We ran SOGGA on CoPdNi [Imm2] and found that its magnetic moment is 0.94 μ_B/atom.

We ran r2SCAN on ferric iodide [#12] and found that its magnetic moment is 1.25 μ_B/atom.

When CoNi3Se2S2 [#35] is calculated with LDA, the magnetic moment is 0.19 μ_B/atom.

We ran r2SCAN on cubic SrVO3 and found that its magnetic moment is 0.20 μ_B/atom.

When HfTi2VO8 [#21] ((100) biaxial strain, ε = -0.8%) is calculated with SCAN, the magnetic moment is 0.08 μ_B/atom.

When MnFe [#65] is calculated with PBEsol (remark: doubtful), the magnetic moment is 0.00 μ_B/atom.

We ran rMS-RPBEl on manganese ditelluride [#166] and found that its magnetic moment is 1.04 μ_B/atom.

When dimanganese trisulfide [#167] ((0001) biaxial strain, ε = -1.5%) is calculated with optB86b-vdW, the magnetic moment is 0.00 μ_B/atom.

When FeCu3C6N6 [#162] (same cell size and shape as FeAg3C6N6) is calculated with PBEsol, the magnetic moment is 0.06 μ_B/atom.

When MnCo7 [#187] is calculated with r2SCAN, the magnetic moment is 2.00 μ_B/atom.

We ran HSE06 on wolframite-type NiMoO4 [P2/c] (-2% biaxial strain in the (001) plane) and found that its magnetic moment is 0.33 μ_B/atom.

We ran PBEsol on rokühnite (H4FeO2Cl2) (ε_[001] = +1.5%, uniaxial) and found that its magnetic moment is 0.44 μ_B/atom. Experiment gives unstrained H4FeO2Cl2 (C2/m) a saturation moment per atom of 0.4722 μB (in a saturating field, 4 K, static-field magnetization).